{"formula": "hexagonal Ba2PdAuP2", "sg": "P-6m2", "case": "at 2 GPa", "xc": "rev-vdW-DF2", "remark": "without LO-TO splitting", "highest zone-center phonon [cm⁻¹]": 262}
{"formula": "cubic perovskite SrFeO3", "sg": "Pm-3m", "case": "+1.5% uniaxial strain along [001]", "xc": "HISS", "remark": "without LO-TO splitting", "highest zone-center phonon [cm⁻¹]": 557, "expt.": "unstrained SrFeO3 (cubic perovskite, Pm-3m): highest zone-centre phonon 559 cm⁻¹ (300 K, far-infrared ellipsometry)"}
{"formula": "triclinic Ba2Sr2Ti2Te7Se", "sg": "P1", "case": "at 6 GPa", "xc": "PBEsol", "remark": "without LO-TO splitting", "highest zone-center phonon [cm⁻¹]": 364}
{"formula": "Mg2HfZn3", "sg": "P4/mmm", "xc": "PBEsol", "remark": "without LO-TO splitting", "highest zone-center phonon [cm⁻¹]": 243}
{"formula": "cubic Ba2AlTaO6", "sg": "Fm-3m", "xc": "PBEsol", "remark": "without LO-TO splitting", "highest zone-center phonon [cm⁻¹]": 782}
{"formula": "orthorhombic V5Ni", "sg": "Cmmm", "xc": "SevenNet-0 (machine-learned potential)", "remark": "without LO-TO splitting", "highest zone-center phonon [cm⁻¹]": 226}
{"formula": "hexagonal Mg4Pt2SnGe", "sg": "P-6m2", "xc": "PBEsol", "remark": "without LO-TO splitting", "highest zone-center phonon [cm⁻¹]": 318}
{"formula": "Zr2Ti2BiSb", "sg": "I4mm", "xc": "PET-OMAD-S (machine-learned potential)", "remark": "without LO-TO splitting", "highest zone-center phonon [cm⁻¹]": 280}